First-principles data

r2SCAN+rVV10 predicts that MgGe3Zn2O6 (P3m1) (keeping the MgSn3Zn2O6 lattice) (remark: doubtful) has a harmonic mean of the directional hole effective masses of 1.086 mₑ. PBE0@PBE predicts that In5Al3P7As (Cm) (-1.5% (001) biaxial strain) has a theoretical energy gap of 2.67 eV. PET-OMat-S+D3(BJ) (machine-learned potential) predicts that ordered W0.25Mo0.75S2 (Pmm2) (+1.6% (001) biaxial strain) has a volume per atom of 18.0 Å^3/atom. GGA-PBEsol predicts that a 2D slab of bismuth(III) telluride (Bi2Te3) has a valence band maximum below the vacuum level of 5.41 eV. SevenNet-0 (machine-learned potential) predicts that ordered Sn0.5Si0.5O2 (P21) has a Hill-averaged shear modulus G_H of 15.28 GPa, a Young's modulus (Voigt–Reuss–Hill average) of 31.99 GPa, a Poisson's ratio (Voigt–Reuss–Hill average) of 0.047, a polycrystalline P-wave velocity of 3.025 km s⁻¹, a transverse wave speed c_T in a polycrystalline solid of 2.085 km s⁻¹ and an elastic Debye temperature θ_D of 264.8 K. HSE predicts that Li2ScAsS4 (C2/m) has a theoretical energy gap of 2.34 eV. SCAN gives LiVC2O6 (R32) (remark: doubtful: it includes the strain energy of another functional's geometry) an E_form of -1.88 eV per atom. GGA-PBE predicts that NbMo3Se8 (P-6m2) has a DOS within ~0.4 eV of E_F of 0.219 states/eV per atom. LDA gives tin(II) sulfide (SnS) (P63/mmc) a polycrystalline P-wave velocity of 4.100 km s⁻¹, a transverse wave speed c_T in a polycrystalline solid of 2.132 km s⁻¹ and an elastic Debye temperature θ_D of 247.9 K. When SnS (Pnma) is measured, the longitudinal speed of sound is 3715 m/s (ultrasonic pulse echo) and the transverse speed of sound is 1.701 km/s (ultrasonic pulse echo). When SnS (phase not stated) is measured, the Debye temperature is 270 K (80 K). MACE-MPA-0 (machine-learned potential) predicts that ZrWN2 (R-3m) has a volume per atom of 11.2 Å^3/atom. PBE+U predicts that K3NiVO4 (Cmcm) has a volume per atom of 17.8 Å^3/atom. GGA-PBE gives MnFePt2 (P2/m) (keeping the MnFeCo2 lattice) a magnetization M of 1.33 Bohr magnetons per atom. HSE06@PBE predicts that GaAl2As2P (Cm) (+2.4% uniaxial deformation along [100]) has a theoretical energy gap of 1.97 eV. GGA-PBEsol predicts that SrCaVO4 (I4mm) (-2.4% uniaxial strain along [001]) has a volume per atom of 12.1 Å^3/atom. LDA gives Ti2InN MAX phase a volume per atom of 13.7 Å^3/atom. GGA-PBEsol predicts that GeSiO4 (C2221) has a harmonic mean of the directional hole effective masses of 2.646 mₑ. GGA-PBE gives BiAlPAs (Pmm2) (on the lattice of InAlPAs) a theoretical energy gap of 0.00 eV. HSE06@PBE predicts that Mg2ZnO3 (C2/m) (-3% biaxial strain in the (010) plane, other dimensions held) has a theoretical E_g (direct) of 5.490 eV. PBE+D3 predicts that Zn4SbB3O10 (Cm) has a volume per atom of 11.6 Å^3/atom. GGA-PBE predicts that Mn4CoGe3 (P-31m) has a largest single-site spin moment (m_max) of 3.050 μ_B. PET-OMAD-S (machine-learned potential) predicts that ZrW5N6 (P-31m) (uniaxial [1-100] strain of +1%, laterally clamped) has a ΔE vs. the undeformed cell of 1.666 meV atom⁻¹ and a uniaxial normal stress (compression negative) of 5.098 GPa. GGA-PBEsol gives Ga2AlBP4 (R3m) an E_form of -0.27 eV per atom. GGA-PBE predicts that CoNiCu (Imm2) (remark: doubtful: it includes the strain energy of another functional's geometry) has an E_form of 0.11 eV per atom. GGA-PBEsol predicts that CaCl2-type CaBr2 (Pnnm) (+1% uniaxial strain along [010]) has a length of lattice vector a of 6.465 Å, a cell length b of 6.919 Å, a lattice constant c of 4.292 Å, a density of 3.457 g/cm3, a mean nearest-neighbor separation of 2.870 Å and a minimum first-shell distance around Ca of 2.870 Å. Experimentally, CaBr2 (Pnnm) has a = 6.584, b = 6.871, c = 4.342 Å (diffraction, on the paper's own axes). Experimentally, unstrained CaBr2 (orthorhombic, Pnnm) has a density of 3.353 g/cm³ (298 K).